DFT results

formula; space group; system; theory; remark; result; measured
monoclinic Ca9Ge2S8; P2; (102) surface plane; r2SCAN meta-GGA; -; surface formation energy 0.42 J/m2; -
orthorhombic IrCuGe2; Pnnm; -; r2SCAN meta-GGA; -; bulk modulus B0 161 GPa; -
tetragonal BaZrN2; P4/nmm; -; HSE06 hybrid DFT; -; "calculated Eg^dir 2.07 eV; calculated SOC-corrected band gap 2.01 eV"; smallest direct gap = 1.99 eV (298 K, diffuse reflectance), band gap = 1.97 eV (polycrystal, optical absorption edge)
hexagonal Hf2Au; P63/mmc; (0001) surface plane; r2SCAN meta-GGA; -; work function Φ 3.89 eV; -
tetragonal Mg4ZnS5; I4/m; (310) surface plane; r2SCAN+rVV10; -; E_vac − E_VBM 5.66 eV; -
In2Nb6P3S6; P-62m; -; r2SCAN meta-GGA; -; volume per atom 19.4 Å³ per atom; -
monoclinic Na2Si6O13; P21/c; -; r2SCAN meta-GGA; -; 5 nm particle formation energy -2.772 eV per atom; -
FeNi2Si3; P-3m1; -; r2SCAN meta-GGA; -; total magnetic moment per atom 0.00 μB/atom; -
TlTaF8; Fmm2; (010) surface; r2SCAN+rVV10; about 0.8 eV more on a face of like energy; "electron affinity χ from a semilocal functional 6.06 eV; ionisation energy I at the semilocal level 10.11 eV"; -
cubic Pd6Hg2B; Fm-3m; (110) surface plane; r2SCAN meta-GGA; -; surface formation energy 1.34 J/m2; -
orthorhombic LaAlN2; Pnma; -; r2SCAN meta-GGA; -; total magnetic moment per atom 0.00 μB/atom; -
ZrSi2O6; C2/c; N on O's site; the study of a defect (r2SCAN, along one configuration coordinate); -; "HR factor of the defect 17.1; acceptor emission bandwidth at RT 0.75 eV"; -
orthorhombic PbSbTeSeI; Pnma; -; HSE06 hybrid DFT; -; calculated Eg^dir 1.69 eV; -
trigonal Ca23ZnSb8(BO3)8; P3; -; r2SCANh; -; volume per atom 18.3 Å³ per atom; -
hexagonal CoV3N4; P63/mmc; (20-21) surface plane; r2SCAN meta-GGA; -; surface formation energy 2.81 J/m2; -
trigonal Na2Mo3F20; P-3; -; r2SCAN+U+rVV10; -; "crystal density 3.30 g/cm³; signed distance to the hull of all other phases (positive above) 23 meV per atom"; -